{"formula": "Ta3B2(110) deposited on Si2N2O(010)", "xc": "r2SCAN+rVV10", "d_min (film–substrate) [Å]": 2.01, "interface dipole (ID) [eV]": 0.250}
{"formula": "film of LaZn(100) on CdGeAs2(100)", "xc": "r2SCAN+rVV10 with HSE06 band edges", "remark": "this method failed a lab check: a barrier's change between two metals on one substrate", "n-type Schottky barrier [eV]": -0.206, "p-type Schottky barrier [eV]": 0.660}
{"formula": "P-3m1 Ag2BaS2(10-11) on Fm-3m LiI(100)", "xc": "r2SCAN+rVV10 with HSE06 band edges", "band offset VBM(Ag2BaS2) − VBM(LiI) [eV]": 1.09, "band offset CBM(Ag2BaS2) − CBM(LiI) [eV]": -1.88}
{"formula": "orthorhombic Ca2Sb2O7", "sg": "Imma, No. 74", "xc": "G0W0 from r2SCAN", "calculated G₀W₀ gap [eV]": 4.56, "observed": "band gap = 3.9 eV (weberite)"}
{"formula": "InF3(01-12) deposited on AlAs(110)", "xc": "r2SCAN+rVV10", "ideal work of separation (W_sep) [J/m^2]": 1.26, "d_min (film–substrate) [Å]": 1.74, "interface dipole (ID) [eV]": -0.0979}
{"formula": "trigonal Sc2Mg2N", "sg": "P-3m1, No. 164", "xc": "r2SCAN+rVV10", "Wad on Mg(0001) (r²SCAN+rVV10) [J/m^2]": 2.55, "Wad/W_coh with Mg(0001) (r²SCAN+rVV10)": 1.80}
{"formula": "Ti5Si4(001) deposited on SrS(100)", "xc": "r2SCAN+rVV10", "d_min (film–substrate) [Å]": 2.46, "interface dipole (ID) [eV]": 1.52}
{"formula": "TiN(001) in contact with BeO(11−20) (wurtzite structure)", "xc": "r2SCAN+rVV10", "film–substrate separation [Å]": 2.75}
{"formula": "Al(111) deposited on La2SiO5(100)", "xc": "r2SCAN+rVV10", "remark": "this method failed a lab check: work of separation", "ideal work of separation (W_sep) [J/m^2]": 1.03}
{"formula": "interface of InGaAs (31.25% In) with Al0.5625Ga0.4375As0.5625Sb0.4375 (substrate: In0.375Al0.625As(001))", "xc": "HSE06 + SOC", "band offset CBM(Al0.5625Ga0.4375As0.5625Sb0.4375) − CBM(In0.3125Ga0.6875As) [eV]": 0.911, "band offset VBM(In0.3125Ga0.6875As) − VBM(Al0.5625Ga0.4375As0.5625Sb0.4375) [eV]": -0.117, "calculated band gap Eg of In0.3125Ga0.6875As [eV]": 0.719, "calculated band gap Eg of Al0.5625Ga0.4375As0.5625Sb0.4375 [eV]": 1.51}
{"formula": "GaSb(110) on SiS2(010)", "xc": "r2SCAN+rVV10 with HSE06 band edges", "band offset VBM(GaSb) − VBM(SiS2) [eV]": 2.43, "band offset CBM(GaSb) − CBM(SiS2) [eV]": -0.837}
{"formula": "film of Co2MnSn(100) on NaBr(100)", "xc": "r2SCAN+rVV10 with HSE06 band edges", "remark": "this method failed a lab check: a barrier's change between two metals on one substrate", "n-type Schottky barrier [eV]": 1.44, "p-type Schottky barrier [eV]": 3.90}
{"formula": "RuO2(110) deposited on IrO2(110)", "xc": "r2SCAN+rVV10", "ideal work of separation (W_sep) [J/m^2]": 3.81, "d_min (film–substrate) [Å]": 1.93, "work function difference (RuO2 minus IrO2) [eV]": -0.563}
{"formula": "tetragonal Ru3ZnGaAl", "sg": "P4mm, No. 99", "xc": "DFT-r2SCAN", "heat of formation [eV/atom]": -0.3}
{"formula": "Al(110) deposited on LaFeO3(100)", "xc": "r2SCAN+rVV10", "remark": "this method failed a lab check: work of separation", "ideal work of separation (W_sep) [J/m^2]": 1.89}
{"formula": "tetragonal NdMnAsO", "sg": "P4/nmm, No. 129", "xc": "DFT-r2SCAN", "remark": "4f moments left out", "largest site-resolved magnetic moment [μB]": 3.87, "magnetization [T]": 0.00, "energy gain of the FM state over the most stable alternative spin configuration [meV per magnetic atom]": -486, "observed": "ordered moment = 3.6 μB (tetragonal ZrCuSiAs type, powder, for Mn, neutron diffraction)"}